Compound	Space group	System	observed	Theory	Remark	ω_max(Γ) [1/cm]
MgHg3S4	P3m1, #156	[1-100], [0001] shear strain component = +6.75%	-	DFT-HSE06	without LO-TO splitting	347
Sr2HfAlO6	Fm-3m, #225	-	-	DFT-PBEsol	without LO-TO splitting	802
CsCuO2	Cmcm, #63	-	-	DFT-r2SCAN	without LO-TO splitting	680
AlB2Sb3	P3m1, #156	-	-	DFT-PBEsol	without LO-TO splitting	576
Na2Pd3O4	Immm, #71	under uniaxial strain of -2% in the [001] direction	-	DFT-HSE06	without LO-TO splitting	615
B2 caesium iodide	-	-	highest zone-centre phonon = 63.71 cm⁻¹ (measured phonon dispersion)	PET-OMAD-S (machine-learned potential)	without LO-TO splitting	54
Mg5CdO6	P-3m1	-	-	DFT-PBEsol	without LO-TO splitting	650
SbSO	I4/mmm, #139	under uniaxial strain of +2% in the [110] direction	-	HISS	without LO-TO splitting	566